Computed values

BeHgSi2P4 (I-4) by r2SCANh → mean atomic volume 18.8 Å³/atom
carlfriesite (CaTe₃O₈) by DFT-r2SCAN → density 5.65 g/cm³, energy relative to the most stable decomposition products -29 meV/atom, cohesive energy (E_coh) 4.17 eV per atom [expt.: density 5.699 g/cm³ (carlfriesite, calculated from cell, X-ray)]
KMgBO₃ (P2₁3) by Boltzmann equation in r2SCAN → relative coherence contribution to the lattice thermal conductivity at room temperature (BTE, r2SCAN) 15.70 %, κL,max/κL,min at room temperature (r2SCAN, BTE) 1.00, smallest eigenvalue of the κL tensor at room temperature (r2SCAN-BTE) 2.43 W/m-K, mean phonon Γ/ω at room temperature (r2SCAN BTE) 3.09 %, average lattice thermal conductivity at room temperature from the Boltzmann transport equation with r2SCAN 2.43 W/m-K
Sr2Sc2Sn2O (I4/mmm), temperature: 300, mass of: Sc, mass: 300.0 by Boltzmann equation in r2SCAN, with Sc's mass set to 300 → mean relative phonon linewidth at room temperature (BTE, r2SCAN, one element's mass changed) 3.26 %, coherence fraction κC/(κP + κC) at room temperature from r2SCAN BTE calculations with one element's mass modified 3.75 %, four-phonon scattering fraction for heat-carrying modes at room temperature from the Boltzmann transport equation with r2SCAN and an altered atomic mass for one element 14.3 %, mean free path Λ50 at which the normalized cumulative κ_lat reaches 0.5 (r²SCAN BTE, one element's mass modified, T = 300 K) 12.2 nm
CuHgMn₂O₆ (C2/m) by HSE06, on the structure from r2SCAN+U, of the electrons alone, at long wavelengths → index of refraction (n) 2.260, n_max − n_min 0.333
Sc₄TiN₅ (I4/mmm) by DFT-r2SCAN → optical transmission window width above the lowest-energy plasmon 0.33 eV, photon-energy span of the hyperbolic band 0.00 eV, C* value in CIELAB colour space 8, color coordinate L* 58.3, a* (CIE 1976 L*a*b*) -6, CIELAB yellow-blue coordinate b* -5
In₆ReO₁₂(213̄1) surface (R3̄) by DFT-r2SCAN → specific surface energy 0.92 J/m2
dolomite-type SrSn(BO₃)₂ (R3̄) by DFT-HSE06 → mean atomic volume 11.9 Å³/atom [expt.: volume 11.82 Å³/atom (diffraction)]
BaAg₃Cd₂(303̄1) surface (P6/mmm) by DFT-r2SCAN → specific surface energy 0.69 J/m2
AcGaO₃ (Pm3̄m) by DFT-HSE06 → theoretical band gap 5.03 eV
Mg₃ZnS₄ (Pmn2₁), temperature: 300 by Boltzmann equation in PET-MAD, on a structure that the potential relaxed and DFT didn't → MLIP-BTE fraction of phonon thermal conductivity arising from intermode tunneling at room temperature 1.40 %, relative weight of the four-phonon channel in the scattering of phonons that carry heat, from MLIP-based Boltzmann transport at room temperature 9.0 %, Λ50 at room temperature (phonon BTE, MLIP) 103.7 nm, a-axis lattice thermal conductivity at room temperature (BTE, machine-learned potential) 15.95 W/m-K, κL along b at room temperature (BTE, MLIP) 13.84 W/m-K, c-axis phonon thermal conductivity κph at room temperature (Boltzmann transport equation, MLFF) 16.04 W/m-K
NdScI3 (C2/m) by r2SCAN+rVV10 (remark: 4f moments left out) → net magnetic moment μ 0.00 μB per atom
CaB4 (Pnma) by DFT-HSE06 → theoretical smallest valence-to-conduction band separation at the same k-point 0.98 eV
ε-Au₃In by DFT-PBEsol → shear elastic modulus 23 GPa, Young's modulus E 67 GPa
Sc₄RuAl₃ (P4/mmm) by DFT-r2SCAN → product λ⟨ω²⟩ of EPC constant and mean square phonon frequency in r2SCAN, with any SOC correction 113 meV², α²F-weighted log-average phonon energy from r2SCAN, including any correction for SOC 21.9 meV
Y3GeS2 (P-3m1) by DFT-r2SCAN → r2SCAN electron-phonon resistivity at room temperature in the lowest-resistivity direction, including any SOC correction 37.00 micro-ohm cm
Hg₃SeS₂ (Cc) by DFT-r2SCAN → enthalpy of formation -0.22 eV per atom
Cd₂SiS₄ (I4̄) by DFT-HSE06 → net magnetic moment μ 0.00 μB per atom
BaPdGe₂ (Cmcm) by r2SCAN, from the optical spectrum → free-carrier plasma energy 4.33 eV
Th₆Cd₂₃ (Fm3̄m) by DFT-r2SCAN → density 9.59 g/cm³, energy relative to the most stable decomposition products 18 meV/atom, cohesive energy (E_coh) 2.24 eV per atom, electronic DOS g(EF) 0.41 per eV per atom
CaGa₂N₂ (R3̄m) by strained cells' levels (r2SCAN, without spin-orbit coupling) → deformation potential constant for holes 3.4 eV
ZnTe (zinc telluride) by r2SCAN+rVV10 → κL along the highest-κ direction at room temperature (r2SCAN, BTE) 20.38 W/m-K, isotope effect P = κ_pure/κ_nat − 1 on the lattice thermal conductivity at room temperature in vdW-corrected r2SCAN 4.5 %
CuCl₂ (copper(II) chloride) (P1̄) by r2SCAN+rVV10 → shear elastic modulus 13 GPa, Young's modulus E 34 GPa
Hf₄NbN₄ (I4/m) by DFT-r2SCAN → density 12.67 g/cm³, energy relative to the most stable decomposition products 49 meV/atom, cohesive energy (E_coh) 7.33 eV per atom, electronic DOS g(EF) 0.31 per eV per atom